DFT results

At the r²SCAN+rVV10 level, SnBiSbTe4 [R3m] shows a computed Eg (direct) of 0.400 eV.
At the DFT-PBEsol level, Sc4AlInN6 [C2/m] shows a computed Eg (direct) of 1.607 eV.
At the PBE0@PBE level, Ga5P2As2Sb [Cm] shows a computed Eg (direct) of 1.938 eV.
According to DFT-HSE06, the (11-20) surface of Cd2Zn3S3Se2 [R3m] (4.0 Å thick) has a computed Eg (direct) of 3.494 eV.
At the DFT-HSE06 level, ScSbSe2Te [R3m] shows a computed Eg (direct) of 0.775 eV.
At the HSE06@PBE level, a free-standing 2D crystal of AlCl3 [C2/m] (1L nanosheet) shows a computed Eg (direct) of 7.110 eV.
At the DFT-PBE level, the (11-20) surface of Cd2SeTe [P3m1] (6.7 Å thick) shows a computed Eg (direct) of 1.741 eV.
At the PBE+D3 level, the (0001) surface of beta-Si3N4 (5.8 Å thick) shows a computed Eg (direct) of 2.337 eV. Measurements on bulk Si3N4 (c (cubic), Fd-3m) find a band gap of 4.8 eV.
At the DFT-PBE level, the (10-10) surface of wurtzite AlN [P63mc] (5.4 Å thick) shows a computed Eg (direct) of 2.640 eV. When bulk AlN (adamantine, P63mc) is measured, the band gap is 6.2 eV (300 K).
According to DFT-r2SCAN, Na6ZnSn2 [C2/m] (remark: doubtful: the gap is so narrow that the bands may be crossed or inverted) has a computed Eg (direct) of 0.473 eV.
At the HSE06@PBE level, a free-standing 2D crystal of PbCdTe2 [R3m] (2-layer stack) shows a computed Eg (direct) of 1.298 eV.
According to SCAN, α-quartz SiO2 [P3121] has a computed Eg (direct) of 6.681 eV. As measured, SiO2 (P42/mnm) has an optical gap of 8.75 eV (single crystal, 290 K, optical absorption threshold).
At the HSEsol level, a sheet of In2TeSe [Pmn21] (1 layer) shows a computed Eg (direct) of 2.147 eV.
At the DFT (LDA) level, a sheet of HfZrS4 [C2/m] (2 layers) shows a computed Eg (direct) of 1.010 eV.
At the HSE06@PBE level, the (100) surface of ZrO2 [P42/nmc] (9.0 Å film) shows a computed Eg (direct) of 4.978 eV. When ZrO2 (tetragonal, P42/nmc) is measured, the smallest direct gap is 5.87 eV (film, nanostructure, 5 nm layers in Al2O3 nanolaminate, Al2O3 absorption subtracted, optical transmission and reflection).
According to HSE06@PBE, defect stannite ZnIn2Se4 [I-42m] has a computed Eg (direct) of 1.679 eV. As measured, ZnIn2Se4 (I-42m) has a band gap of 1.82 eV (film, 293 K, optical absorption).
According to DFT (LDA), a free-standing 2D crystal of Ge2SSe [Pmc21] (2-layer stack) has a computed Eg (direct) of 1.156 eV. Measurements on bulk Ge2SSe (alloy, Pnma) find a smallest direct gap of 1.38 eV (polarised absorption and photoreflectance).
According to rev-vdW-DF2, a free-standing 2D crystal of WS2 [P63/mmc] (4-layer stack) has a computed Eg (direct) of 1.873 eV. Experimentally, WS2 (P63/mmc) has a smallest direct gap of 1.97 eV (roughly, as the A exciton's energy, at an unstated temperature, by spectroscopic ellipsometry, on exfoliated multilayer flakes).
At the DFT-PBE level, the (110) surface of α-ZnCl2 (6.2 Å thick) shows a computed Eg (direct) of 3.868 eV.
At the PBE+D3(BJ) level, alpha-HgI2 [P42/nmc] shows a computed Eg (direct) of 1.026 eV. Experimentally, it has a band gap of 2.13 eV (tetragonal, 300 K, direct).
According to DFT-HSE06, the (100) surface of rutile TiO2 [P42/mnm] (9.2 Å film) has a computed Eg (direct) of 3.968 eV. When bulk TiO2 (rutile, P42/mnm) is measured, the smallest direct gap is 3.2 eV.
At the SCAN level, Ag4SeTe [Pc] (remark: doubtful: the gap is so narrow that the bands may be crossed or inverted) shows a computed Eg (direct) of 0.385 eV.
According to DFT-PBE, the (11-20) surface of Na3LiS4 [P-6m2] (10.8 Å thick) has a computed Eg (direct) of 1.218 eV.
According to DFT-PBE, wurtzite CdTe [P63mc] has a computed Eg (direct) of 0.611 eV. When CdTe (P63mc) is measured, the band gap is 1.47 eV (film, UV-Vis absorption).